Calculations on TaWV$_{2}$C$_{4}$ [P3m1] with r2SCAN yield an average volume per atom of 10 A^3/atom.

Calculations on Y$_{2}$MnRu$_{3}$Si$_{4}$ [C222] with PBEsol (remark: doubtful: it relaxed to a cell whose proportions differ from the given one's by over 8%) yield an average volume per atom of 16 A^3/atom.

Calculations on Y$_{2}$InN [R$\bar{3}$m] with r2SCAN yield an average volume per atom of 21 A^3/atom.

With LAK, we obtain for Au$_{2}$Sb [Fm$\bar{3}$m] an average volume per atom of 25 A^3/atom.

With MS2, we obtain for SrMg2H6 [P4/mmm] (at 8 GPa) an average volume per atom of 11 A^3/atom.

With LAK, we obtain for TiMoC [Cm] an average volume per atom of 13 A^3/atom.

With r2SCAN, we obtain for ScGaN$_{2}$ [P2/m] (-2.4% biaxial strain in the (100) plane) an average volume per atom of 10 A^3/atom.

With PET-MAD-S 1.6 (machine-learned potential), we obtain for In$_{3}$GaTeS$_{3}$ [Pm] an average volume per atom of 26 A^3/atom.

With MACE-MPA-0 (machine-learned potential), we obtain for ScTl$_{2}$InCl$_{6}$ [R3] (+1.5% uniaxial strain along [1-100]) an average volume per atom of 34 A^3/atom.

Calculations on AgNO3 [P21212] with MACE-MPA-0 (machine-learned potential) (remark: doubtful: it relaxed to a cell whose proportions differ from the given one's by over 8%) yield an average volume per atom of 14 A^3/atom. When AgNO3 (Pbca) is measured, the volume is 12.97 Å³/atom (diffraction).

Calculations on Sr$_{2}$Mg$_{3}$O$_{5}$ [Immm] (-0.8% uniaxial strain along [001]) with HSE06 yield an average volume per atom of 13 A^3/atom.

With HSE06+D3, we obtain for BaI$_{2}$ [I4/mmm] an average volume per atom of 47 A^3/atom. In experiments on BaI2 (Pnma), the volume is 42.18 Å³/atom (diffraction).

Calculations on LaY2LuO6 [P3m1] (-1.5% biaxial strain in the (0001) plane) with WC yield an average volume per atom of 14 A^3/atom.

With PBEsol, we obtain for TlInZnSiTe4 [I222] an average volume per atom of 29 A^3/atom.

With r²SCAN+SOC, we obtain for TiTa$_{4}$ [R$\bar{3}$m] (-3.6% biaxial strain in the (0001) plane) an average volume per atom of 17 A^3/atom.

With PBEsol, we obtain for arsenopyrite-type FeAsTe (-2% uniaxial strain along [010]) an average volume per atom of 17 A^3/atom.

Calculations on NiCuZnAl [P4mm] with PBEsol yield an average volume per atom of 12 A^3/atom.

With SevenNet-0 (machine-learned potential), we obtain for Ti8Fe2ZnCd [I4/mmm] (remark: doubtful: it relaxed to a cell whose proportions differ from the given one's by over 8%) an average volume per atom of 16 A^3/atom.

With r2SCAN, we obtain for V2PdCuS4 [P-3m1] an average volume per atom of 16 A^3/atom.

With r²SCAN+rVV10, we obtain for Mn$_{2}$Mo [I4/mmm] (remark: doubtful) an average volume per atom of 14 A^3/atom.

Calculations on Ti$_{6}$InBi [P$\bar{6}$m2] with LDA yield an average volume per atom of 17 A^3/atom.

With PBEsol, we obtain for RbKLiBi [P2$_{1}$/m] an average volume per atom of 38 A^3/atom.

With LDA+U, we obtain for YFe$_{2}$Si$_{2}$ [I4/mmm] an average volume per atom of 14 A^3/atom.

With PET-OMAD-S (machine-learned potential), we obtain for TiIrAgCu [F$\bar{4}$3m] an average volume per atom of 14 A^3/atom.